TaV2C (tantalum vanadium carbide) (No. 63) | WC | density of states within about 0.2 eV of the Fermi level 0.443 states/eV per atom
Au-Pb compound Au2Pb3 (No. 194), +1% biaxial strain parallel to (0001), zero out-of-plane strain | LDA | density of states within about 0.2 eV of the Fermi level 0.507 states/eV per atom
Pd-Cu-Au compound Pd4CuAu (No. 12) | PBEsol | density of states within about 0.2 eV of the Fermi level 1.380 states/eV per atom
Ba-Ir-Cu compound BaIrCu2 (No. 166), in the BaNiCu2 lattice | LDA | density of states within about 0.2 eV of the Fermi level 0.577 states/eV per atom | mean Fermi velocity 3.863 10⁵ m/s
Co3Si (cobalt silicide) (No. 194), +2% uniaxial strain parallel to [0001] | WC | density of states within about 0.2 eV of the Fermi level 1.125 states/eV per atom
Ti-Rh compound Ti5Rh (No. 12) | r2SCAN | density of states within about 0.2 eV of the Fermi level 1.331 states/eV per atom
2H-TaS2 (No. 194), +1% biaxial strain parallel to (0001), zero out-of-plane strain | mBEEF | density of states within about 0.2 eV of the Fermi level 0.808 states/eV per atom
inverse Heusler Ti2FeGa (No. 216), +2.4% axial strain along [111] at fixed cross-section | TM | density of states within about 0.2 eV of the Fermi level 1.697 states/eV per atom | mean Fermi velocity 1.420 10⁵ m/s | energy relative to the unstrained cell 4.869 meV/atom | uniaxial stress, positive in tension 4.662 GPa
γ-Ni, -1.5% uniaxial strain parallel to [111] | PBEsol | density of states within about 0.2 eV of the Fermi level 1.669 states/eV per atom | mean Fermi velocity 2.812 10⁵ m/s | spin polarisation near the Fermi level -79.80 % | largest spin moment on one atom 0.598 μB | energy relative to the unstrained cell 2.659 meV/atom | uniaxial stress, positive in tension -5.484 GPa; vs experiment: unstrained Ni (Fm-3m): ordered moment 0.62 μB (for Ni, neutron scattering)
Rh-Mn-Ag compound RhMn3Ag2 (No. 38) | r2SCAN (remark: not the ground state) | density of states within about 0.2 eV of the Fermi level 0.518 states/eV per atom | spin polarisation near the Fermi level -27.29 % | largest spin moment on one atom 4.187 μB
Al-Y-Au compound AlYAu2 (No. 225) | OFR2 | density of states within about 0.2 eV of the Fermi level 0.416 states/eV per atom | mean Fermi velocity 8.148 10⁵ m/s
hexagonal FeGe, +1.5% uniaxial strain parallel to [0001] | r2SCAN | density of states within about 0.2 eV of the Fermi level 0.519 states/eV per atom | spin polarisation near the Fermi level 1.13 % | largest spin moment on one atom 2.394 μB | energy relative to the unstrained cell 2.065 meV/atom | uniaxial stress, positive in tension 3.147 GPa; vs experiment: unstrained FeGe (hexagonal, P6/mmm): ordered moment 1.67 μB (for Fe, 4.2 K)
Sc-Co-Ga compound Sc5Co4Ga (No. 123), +2.4% axial strain along [100] at fixed cross-section | PBEsol | density of states within about 0.2 eV of the Fermi level 0.523 states/eV per atom | spin polarisation near the Fermi level 12.35 % | largest spin moment on one atom 0.425 μB | energy relative to the unstrained cell 4.644 meV/atom | uniaxial stress, positive in tension 4.324 GPa
Ca2AuCu4As3 (calcium gold copper arsenide) (No. 115), ε_biax = -1.2% in the (001) plane | PBEsol | density of states within about 0.2 eV of the Fermi level 0.311 states/eV per atom | mean in-plane stress, positive in tension -1.136 GPa
Nb5V2 (R-3m) | HSE06 | density of states within about 0.2 eV of the Fermi level 1.102 states/eV per atom
V-Ir-Zn compound V2Ir3Zn (No. 123) | optB88-vdW | density of states within about 0.2 eV of the Fermi level 0.911 states/eV per atom